Li2CaSiO4 (P-3m1)
functional: PBE+D3(BJ)
calculated density: 2.823 g/cm³
nearest-neighbor distance averaged over all atoms: 1.929 Å
lattice parameter along the a axis: 2.952 Å
cell parameter along the c axis: 11.38 Å
average distance from the Si site to its 6 nearest neighbors: 1.906 Å

W2MoSi6 (C222), +4.5% uniaxial strain along [100]
functional: PBEsol
lattice parameter along the a axis: 4.782 Å
b-axis lattice constant: 7.912 Å
cell parameter along the c axis: 6.508 Å
calculated density: 8.526 g/cm³
nearest-neighbor distance averaged over all atoms: 2.543 Å
shortest bond length from Mo to its first coordination sphere: 2.565 Å

Na₃SbS₄ (I4̄3m), uniaxial [111] strain of -2%
functional: PBEsol
lattice parameter along the a axis: 7.098 Å
calculated density: 2.964 g/cm³
nearest-neighbor distance averaged over all atoms: 2.551 Å
shortest bond length from Na to its first coordination sphere: 2.878 Å
first-shell Na bond distance (max.): 2.933 Å
⟨ε_⊥⟩: 0.919 %
lab value: unstrained Na3SbS4 (I-43m): a = 7.191 Å (powder XRD)

ordered Ca₀.₅Sr₀.₅TiO₃ (Amm2), -3% isotropic strain within the (001) plane
functional: PBEsol
V/N: 11.2 A^3/atom